First-principles data

C15 GdFe2 (space group Fd-3m) by DFT-r2SCAN -> magnetization M 1.1 μB per atom [experimental value: saturation moment per atom 1.12 μB (C15)]
orthorhombic LaNi12B6 (space group Cmc2_1, orthorhombic) by r2SCAN+D4 -> magnetization M 0.0 μB per atom
orthorhombic CsCeCdSe3 (space group Cmcm, orthorhombic) by DFT-PBE (remark: in its own antiferromagnetic order) -> magnetization M 0.0 μB per atom
lacunar spinel GaNb4S8 by DFT-PBE -> magnetization M 0.0 μB per atom
cubic Ca3Cr2Si3O12 (space group Ia-3d, cubic) by r2SCAN+D3 (remark: in its own antiferromagnetic order) -> magnetization M 0.0 μB per atom
B2 TiNi (space group Pm-3m) by AM05 -> magnetization M 0.0 μB per atom
post-perovskite CaIrO3 by MS2 (remark: in its own antiferromagnetic order) -> magnetization M 0.0 μB per atom [experimental value: saturation moment per atom 0.008 μB (polycrystal, 5 K, SQUID magnetometry)]
triclinic V4O7 (space group P-1, triclinic) by PBE+U -> magnetization M 0.5 μB per atom
C15 ZrCo2 (space group Fd-3m) by optB88-vdW -> magnetization M 0.0 μB per atom
B2 HoRh by optB88-vdW (remark: 4f moments left out) -> magnetization M 0.0 μB per atom
tetragonal VMoO5 (space group P4/n, tetragonal) by r2SCAN+D4 (remark: in its own antiferromagnetic order) -> magnetization M 0.0 μB per atom
Fe2BP3O12 (space group P63/m) by LAK (remark: in its own antiferromagnetic order) -> magnetization M 0.0 μB per atom
marcasite FeTe2 (space group Pnnm, orthorhombic) by BLYP -> magnetization M 0.0 μB per atom
Ba2YCu4O8 (space group Cmmm) by optB86b-vdW -> magnetization M 0.0 μB per atom
hexagonal BaMnO3 (space group P6_3mc, hexagonal) by DFT-HSE06 (remark: in its own antiferromagnetic order) -> magnetization M 0.0 μB per atom
alpha-Cr by optB86b-vdW (remark: in its own antiferromagnetic order) -> magnetization M 0.0 μB per atom
CrAs (space group Pnma) by vdW-DF3-opt2 (remark: in its own antiferromagnetic order) -> magnetization M 0.0 μB per atom [experimental value: CrAs (zincblende, F-43m): saturation moment per atom 1.5 μB (film, 300 K, epitaxial on GaAs(001), field in plane, SQUID magnetometry)]
PrRu4P12 (space group Im-3) by optB86b-vdW (remark: 4f moments left out) -> magnetization M 0.0 μB per atom
tetragonal TiBe12 (space group I4/mmm, tetragonal) by DFT-HSE06 -> magnetization M 0.0 μB per atom
Mo2S3 (space group P21/m) by r2SCAN-L -> magnetization M 0.0 μB per atom
full-Heusler Rh2MnGe by RPBE (remark: in its own antiferromagnetic order) -> magnetization M 0.0 μB per atom [experimental value: saturation moment per atom 1.07 μB (L21, spontaneous magnetisation at 4.2 or 5 K)]
hcp Gd (space group P6_3/mmc, hexagonal) by BEEF-vdW (remark: in its own antiferromagnetic order) -> magnetization M 0.0 μB per atom [experimental value: saturation moment per atom 7.56 μB (extrapolated to 0 K)]
HgCr2S4 (space group Fd-3m) by LAK -> magnetization M 0.9 μB per atom [experimental value: saturation moment per atom 0.764 μB (spinel)]
orthorhombic Fe2TiO4 (space group Imma, orthorhombic) by BLYP -> magnetization M 0.0 μB per atom [experimental value: Fe2TiO4 (spinel, Fd-3m): saturation moment per atom 0.0514 μB]
chalcocyanite (CuSO4) by RPBE (remark: it relaxed far from the starting structure; in its own antiferromagnetic order) -> magnetization M 0.0 μB per atom
orthorhombic Cr7C3 by r2SCAN+rVV10 (remark: in its own antiferromagnetic order) -> magnetization M 0.0 μB per atom
monoclinic LiCrGe2O6 (space group P2_1/c, monoclinic) by vdW-DF3-opt2 (remark: in its own antiferromagnetic order) -> magnetization M 0.0 μB per atom
Tl2Ba2CaCu2O8 (space group I4/mmm) by HSE06+D3 (remark: in its own antiferromagnetic order) -> magnetization M 0.0 μB per atom
CdI2-type CoBr2 by PBE+U (remark: in its own antiferromagnetic order) -> magnetization M 0.0 μB per atom
zircon-type YbVO4 by optB86b-vdW -> magnetization M 0.2 μB per atom
Pt2B (space group P63/mmc) by r2SCAN-L -> magnetization M 0.0 μB per atom
Ba3Gd2P4S16 (space group Pbcn) by vdW-DF-cx (remark: in its own antiferromagnetic order) -> magnetization M 0.0 μB per atom